DFT results

Crystal, Symmetry, Case, Theory, Atomic volume [Å^3/atom], experiment
Cs₃BiO₄, "Imm2, #44", -, PBEsol, 27, -
NbVRu₄Zn₂, "P4/mmm, #123", -, PBEsol, 14, -
SrPtSn₂Ge, "I4mm, #107", -, HSE06, 24, -
Ba₂MgSO₆, "Fm-3m, #225", -, SevenNet-0 (machine-learned potential), 13, -
LiLa2O3H, Immm, -, WC, 12, -
Pd₇Al, "Fm-3m, #225", -, rev-vdW-DF2, 15, -
TlC₄O₂F₂, "P-1, #2", uniaxial strain ∥ [010]: -1.5%, r2SCAN, 13, "unstrained TlC4O2F2 (P-1): volume = 13.59 Å³/atom (293 K, diffraction)"
Cs₂YbBrCl₃, "Cmcm, #63", -, r2SCAN, 36, -
NaBiPb₂O₆, "P4mm, #99", -, BLYP, 18, -
ordered HgSi₀.₂₅Ge₀.₇₅, "Pmm2, #25", -, PET-MAD-S 1.6 (machine-learned potential), 27, -
Sr₂ScInTe₄, "P2/m, #10", -, PBEsol, 32, -
Cu3Bi, I4/mmm, -, HSE06, 16, -